Computed values

HSE06@PBE predicts that rhombohedral InGaPAs [#160] (+0.75% uniaxial strain parallel to [11-20]) has a calculated smallest direct gap of 0.691 eV.

LDA gives monoclinic V2W3C2N3 [#6] (under biaxial strain of +3% in the (001) plane, other dimensions fixed) a density of states within about 0.2 eV of the Fermi level of 0.228 states/eV per atom and a mean in-plane stress, positive in tension of 27.06 GPa.

GGA-PBEsol gives rhombohedral CuBiTe2 [#166] a density of states within about 0.2 eV of the Fermi level of 0.347 states/eV per atom and a mean Fermi velocity of 7.105 10⁵ m/s.

r²SCAN predicts that orthorhombic Na2NiO2 [#71] (+3% uniaxial strain parallel to [100]) has a volume of 12.4 Å³/atom. In experiments on unstrained Na2NiO2 (Cmc21), the volume is 11.84 Å³/atom (diffraction).